Crystal, Space group, Case, Functional, Remark, Result, experimental value
SrZn2Sb2, P-3m1, -, DFT (PBEsol), -, lattice constant a 4.484 Å; lattice constant c 7.600 Å; density 5.797 g/cm³; mean distance to the nearest neighbour 2.810 Å; mean distance from Sb to its 4 nearest neighbours 2.709 Å, "a = 4.503, c = 7.721 Å (polycrystal)"
Tl4H3F, -, 2D form, HSE03, doubtful, electron affinity 3.31 eV, -
Si5Ge3Sn2, R3m, -, GFN1-xTB (tight binding), -, elastic constant C44 26.62 GPa; Poisson's ratio (Hill average) 0.334; Vickers hardness (empirical estimate) 3.892 GPa, -
argutite (germanium oxide), -, "(100) surface plane, 4.4 Å thick film", DFT (PBEsol), -, ionization energy 8.61 eV, -
AuTlSe2, I-4m2, "(100) surface, 3.7 Å film", DFT (LDA), "doubtful: the cells may differ in a second way, such as a distortion that only some of them made, so their differences needn't come from the stated change", work function 5.67 eV, -
Si2GeSn, P3m1, -, DFT (PBE), -, volume 24.9 Å³/atom, -
Sn2Si3CGe4, #8, -, PET-OMat-S (machine-learned potential), -, bulk modulus 67 GPa, -
ZrSnS4, P2/m, -, r²SCAN+D3(BJ), doubtful: the gap is so narrow that the bands may be inverted, hole mass (harmonic mean over directions) 0.642 m_e, -